neodymium niobate (space group C2/c) by r²SCAN → K0 125 GPa
PtPd3Li2H2 (space group P4/mmm) by GGA-PBEsol → D_calc 10.28 g/cm³, DOS at EF 0.46 per eV per atom
SrPb3GeSe5 (space group R3m) by r²SCAN+rVV10 → hole effective mass in the heaviest direction 1.61 m₀, splitting between the top two valence bands at the VBM 0.69 eV, smallest splitting between the lowest and next conduction bands near the conduction band minimum 0.67 eV, smallest energy separation to the next band among states near the valence band maximum 0.46 eV, m*_max (electrons and holes, all directions) 1.61 m₀
Ir3SmB2 (space group P6/mmm) by r²SCAN → superconducting gap variation over the Fermi surface (r2SCAN) 91 %, ξ0 (clean limit, r2SCAN) 87 nm, intrinsic London penetration depth calculated with r²SCAN 62 nm, r2SCAN-calculated λ × mean-squared phonon energy 374 meV², ω_log (r2SCAN) 9.8 meV, superconducting thermodynamic critical field Bc at T = 0 K 47 mT
HgScO2F (space group Pmmm) by HSE06, of the electrons alone, at long wavelengths → optical birefringence 0.454, optical refractive index 1.804
CuSrLi3N2 (space group I41md) by r²SCAN → phonon thermal conductivity κph in the direction where it is highest, from the Boltzmann equation with r2SCAN at room temperature 9.65 W/mK, phonon mean free path at which the normalized cumulative κL reaches 0.5 (BTE with r2SCAN, T = 300 K) 13.4 nm, mean κ_lat at room temperature with no phonon–isotope scattering (r2SCAN phonon BTE) 7.48 W/mK, four-phonon scattering fraction for heat-carrying modes at room temperature from the Boltzmann transport equation with r2SCAN 8 %
ScSn4 (space group Cmcm) by r²SCAN → net spin moment 0.0 Bohr magnetons per atom
VLi3S4 (space group P-43m) by r²SCAN → hydrostatic charge constant (dh) 0.0 pC/N, maximum shear piezoelectric coefficient 6.7 pC/N, k²_max (thickness-shear mode) 0.4 %
MoAs2Te2 (space group P3m1) by r²SCAN+rVV10 → net spin moment 0.0 Bohr magnetons per atom
sodium bismuth fluoride (space group P3) by HSE06 → calculated energy gap 6.4 eV
CsHfF5 (space group C2/m) by r²SCAN → static εr 10
CaBaGe (space group Pnma) by r²SCAN (remark: without LO-TO splitting) → highest optical phonon frequency at Γ 181 1/cm
LuIrBC (space group P4/nmm) by a learned potential, quasi-harmonic to first order, on a structure that the potential relaxed and DFT didn't → axial thermal expansivity (1/c)(dc/dT) at room temperature from an ML potential 4.2 ppm/K
AuCuH2Se2 (space group P2/c) by r²SCAN+D4 → net spin moment 0.0 Bohr magnetons per atom
lead(II) molybdate (space group I41/amd) by r²SCAN → electron density-of-states effective mass 2.19 m₀, lightest principal electron mass 0.47 m₀, m*e along the heaviest axis 2.52 m₀, CB to CB+1 separation ΔE at the CBM k-point 0.75 eV, density of states effective mass of holes mdh 1.14 m₀, lowest hole effective mass in any crystal direction 0.38 m₀
cadmium germanium phosphide chalcopyrite by r²SCAN with independent particles and r²SCAN's gap, where absorption reaches 1 per μm → absorption onset (α = 1 μm⁻¹) 1.49 eV
LaPbO2Cl (space group Cmcm) by HSE06 → calculated energy gap 4.0 eV
lithium hexafluoroniobate (space group Fm-3m) by r²SCAN → net spin moment 0.0 Bohr magnetons per atom
InAuMg (space group F-43m) by GGA-PBEsol → formation energy per atom -0.4 eV atom⁻¹
IrSbS (space group Pmn21) by HSE06 → calculated smallest direct gap 1.77 eV
Na2TlYO4 (space group P2/m) by r²SCAN → shear modulus μ 48 GPa, Young's modulus E 123 GPa
LiGaBr4 (space group P21/c) by r²SCAN+rVV10 → electron density-of-states effective mass 0.60 m₀, lightest principal electron mass 0.43 m₀, m*e along the heaviest axis 0.79 m₀, CB to CB+1 separation ΔE at the CBM k-point 0.36 eV, density of states effective mass of holes mdh 7.47 m₀, lowest hole effective mass in any crystal direction 2.46 m₀
SrSiP2O8 (space group P-3), temperature: 300 by r²SCAN → phonon thermal conductivity κph in the direction where it is highest, from the Boltzmann equation with r2SCAN at room temperature 5.97 W/mK, κ_lat along the lowest-conductivity axis (T = 300 K, r²SCAN) 1.94 W/mK, κph anisotropy (most conductive over least conductive direction) at room temperature in r2SCAN 3.1, mean κ_lat at room temperature with no phonon–isotope scattering (r2SCAN phonon BTE) 4.65 W/mK, average frequency-normalised phonon linewidth at room temperature (Boltzmann transport, r2SCAN) 2.5 %, phonon mean free path at which the normalized cumulative κL reaches 0.5 (BTE with r2SCAN, T = 300 K) 4.1 nm
lanthanum monosilicide (space group Cmcm) by r²SCAN → mean atomic volume 26 Å^3/atom; vs observed: LaSi (Pnma): volume 25.16 Å³/atom (diffraction)